* RuAsS (P2_1): PET-OMat-S (machine-learned potential) energy of formation -0.5 eV per atom
* WSi2C3 (P3m1), 6 GPa: DFT-LDA density of states within about 0.4 eV of the Fermi level 0.263 states/eV per atom
* μ-Nb7Co6, 8 GPa: BEEF-vdW density of states within about 0.4 eV of the Fermi level 1.050 states/eV per atom
* fcc Al, 5 GPa: DFT (PBEsol) volume 15 Å³ per atom [experiment: Al (Fm-3m) at ambient pressure: volume = 16.60 Å³/atom (diffraction)]
* Sr4Pd2Au (R3m), ordered R3m structure with 75% unlike-atom pairs: DFT (PBEsol) calculated band gap 0.0 eV
* BeHg2SeTe2 (Imm2): SevenNet-0+D3(BJ) (machine-learned potential) (remark: doubtful: it relaxed to a cell whose proportions differ from the given one's by over 8%) energy of formation -0.2 eV per atom
* Mg2GeTe4 (I-42m): HSE06 hybrid DFT volume 35 Å³ per atom
* MgCuAlTe3 (Cm): r2SCAN meta-GGA elastic Debye temperature 225.1 K
* CsV2S2O (P4/mmm): DFT (PBEsol) bulk modulus 65 GPa
* Mn2SiGe (P2_1), (001)-plane biaxial strain: -0.8%: DFT (PBEsol) density of states within about 0.2 eV of the Fermi level 0.679 states/eV per atom, spin polarisation near the Fermi level -42.49 %, largest spin moment on one atom 1.072 μB, energy relative to the unstrained cell 2.156 meV/atom, mean in-plane stress, positive in tension -3.579 GPa
* SnGe3Te4 (Pmmm), 2 GPa: r2SCAN meta-GGA volume 27 Å³ per atom
* Cu5AuAg2In6Sn2 (Fmm2): BEEF-vdW calculated band gap 0.0 eV
* PtAuPb2 (P-3m1): r2SCAN meta-GGA volume 24 Å³ per atom
* keatite (SiO2) (P4_32_12), +2.4% shear, axes [001] and [110]: DFT (PBEsol) calculated band gap 5.6 eV [experiment: unstrained SiO2 (phase not stated): band gap = 9.0 eV (indirect)]
* CsZn2I5 (C2): AM05 mean electron mass 0.37 electron masses
* Au6In (R-3), 5 GPa: r2SCAN meta-GGA density of states within about 0.2 eV of the Fermi level 0.303 states/eV per atom
* TaW2S6 (Cm), +1.6% uniaxial strain parallel to [010]: TPSS density of states within about 0.2 eV of the Fermi level 0.294 states/eV per atom
* Ni3AgPb2Bi (Cm): MACE-MPA-0 (machine-learned potential) volume 20 Å³ per atom
* Cs2PtTeO6 (P-3m1): DFT (PBEsol) energy of formation -1.3 eV per atom
* TaMo3O8 (R-3), on the lattice of TaRu3O8: DFT (PBEsol) net moment 0.5 μB per atom
* TiPt8 (I4/mmm), +1% uniaxial strain parallel to [001]: GFN1-xTB (tight binding) volume 17 Å³ per atom [experiment: unstrained TiPt8 (I4/mmm): volume = 14.96 Å³/atom (diffraction)]
* InGaSbAs (Pmm2): BLYP calculated band gap 0.0 eV
* Fe3Zn (Immm): vdW-DF-cx net moment 1.6 μB per atom
* RbKZnSe (F-43m): r2SCAN meta-GGA (remark: doubtful) mean electron mass 0.48 electron masses